Simulation summary

Experiment gives CaSnO3 (Pm-3m) a = 3.945 Å (diffraction). Experiment gives CaSnO3 (perovskite type, Pnma) a density of 5.572 g/cm³ (X-ray cell volume). According to PBE, cubic perovskite calcium stannate (space group Pm-3m, No. 221) has a density of 5.119 g cm⁻³, a mean nearest-neighbor separation of 2.200 Å, an a-axis lattice constant of 4.063 Å and a ⟨dNN⟩ (Ca site, 12-fold coordination) of 2.873 Å.
According to PBEsol, Al5P3As2 (space group Imm2) has a density of 2.934 g cm⁻³, a mean nearest-neighbor separation of 2.384 Å, an a-axis lattice constant of 3.927 Å, a b lattice parameter of 19.63 Å, a length of lattice vector c of 5.544 Å and a ⟨dNN⟩ (Al site, 4-fold coordination) of 2.404 Å.
According to PBE, NiPd (space group P4/nmm, No. 129) has a density of 10.38 g cm⁻³, a mean nearest-neighbor separation of 2.534 Å, an a-axis lattice constant of 2.707 Å, a length of lattice vector c of 7.211 Å and a ⟨dNN⟩ (Pd site, 12-fold coordination) of 2.724 Å.
Experiment gives ZrTe2 (P-3m1) a density of 6.38 g/cm³. According to PBE+D3(BJ), ZrTe2 (space group Pa-3) has a density of 6.521 g cm⁻³, a mean nearest-neighbor separation of 2.902 Å, an a-axis lattice constant of 7.066 Å and a shortest distance between zirconium and a neighbouring atom of 2.902 Å.
At the PBEsol level, Sn2CGe (space group R3m, No. 160) shows a density of 6.134 g cm⁻³, a mean nearest-neighbor separation of 2.339 Å, an a-axis lattice constant of 3.918 Å, a length of lattice vector c of 39.36 Å and an average first-shell bond length around the Sn site of 2.386 Å.
According to PBE, CdMgS2 (space group P3m1, No. 156) has a density of 3.395 g cm⁻³, a mean nearest-neighbor separation of 2.494 Å, an a-axis lattice constant of 4.123 Å, a length of lattice vector c of 6.674 Å and a ⟨dNN⟩ (S site, 4-fold coordination) of 2.518 Å.
At the rev-vdW-DF2 level, CdPbS2 (space group P3m1, No. 156) shows a density of 6.258 g cm⁻³, a mean nearest-neighbor separation of 2.656 Å, an a-axis lattice constant of 4.021 Å, a length of lattice vector c of 14.54 Å and an average first-shell bond length around the Cd site of 2.585 Å.
According to PBEsol, LaC6 (space group P63/mmc, No. 194) has a density of 4.580 g cm⁻³, a mean nearest-neighbor separation of 1.628 Å, an a-axis lattice constant of 4.319 Å, a length of lattice vector c of 9.470 Å and a ⟨dNN⟩ (La site, 12-fold coordination) of 2.771 Å.